| compound | space group | system | theory | remark | theoretical bandgap [eV] | expt. |
|---|---|---|---|---|---|---|
| Ag1 Ca5 Pd4(101) surface | P4/mmm | 13.7 Å thick film | HISS | - | 0.00 | - |
| As1 Ti1 V1(100) surface | P4/nmm | 5.3 Å thick film | HSE06 | - | 0.00 | - |
| Ge1 Hf1 O4 | I41/amd | - | PBEsol | - | 4.19 | - |
| Sc4 Sr1 Zn5 | - | (110) surface slab, approximately 7 Å thick, indexed in the unit cell of the ordered structure | HSE06 | - | 0.00 | - |
| As1 Se5 Y6 | C2/m | - | WC | - | 0.00 | - |
| Bi2 Sb4 Se4 Te5 | Cm | - | HISS | - | 0.44 | - |
| Mo3SiGe5 | C2 | - | HSE03 | - | 0.23 | - |
| In1 Y2 Zn1(110) surface | P4/mmm | 10.1 Å thick film | r²SCAN+SOC | - | 0.00 | - |
| Au1 Ca1 Cu1 Ge2(100) surface | I-4m2 | 6.3 Å thick film | HSE06 | - | 0.00 | - |
| Ag3 As1 O4 | P-43n | - | HSE06 | doubtful | 1.20 | band gap = 1.6 eV (powder) |
| TaSn2 | P6222 | - | OFR2 | - | 0.00 | - |
| Al2 Ba2 Zn1(010) surface | Immm | 6.8 Å thick film | PBEsol | - | 0.00 | - |
| Bi1 Ga1 Te2(10-10) surface | R-3m | 3.8 Å thick film | LDA | - | 0.00 | - |
| Ca1 N2 Si1 | I-42d | - | LDA | - | 3.84 | Ca1 N2 Si1 (orthorhombic, Pbca): optical gap = 4.16 eV (approximate value, diffuse reflection spectrum) |
| Ir4 Mg3 Si1 | Fmmm | - | PBEsol | - | 0.00 | - |
| Cl1 Cr2 I1 Se2 | Pmm2 | ultrathin sheet, 1L | evGW0@r²SCAN | - | 2.26 | - |